First-principles data

HSE run on CaF2-type nickel disilicide finished: volume = 13.0 Å³/atom; vs measured: volume = 13.17 Å³/atom (diffraction)
SG4 run on LuPt (Cmcm) finished: volume = 20.4 Å³/atom
r2SCAN+SOC run on AuV₂ (C2/m), uniaxial [001] strain of -1.6% finished: volume = 14.5 Å³/atom
HSE run on HfZrSn2As2 (P4mm) finished: volume = 21.4 Å³/atom
DFT-LDA run on MgMoSe₄ (C2/c), (010) plane strained biaxially by -3% finished: volume = 22.6 Å³/atom
HSE run on chalcopyrite silver indium selenide, uniaxial [110] strain of -3% finished: volume = 28.0 Å³/atom; vs measured: unstrained AgInSe2 (I-42d): volume = 27.00 Å³/atom (diffraction)
DFT-LDA run on Ir2InSn (P4/mmm) finished: volume = 16.5 Å³/atom
GGA-PBEsol run on AgGa₂LiTe₄ (I-4), uniaxial [110] strain of +3.6% finished: volume = 29.8 Å³/atom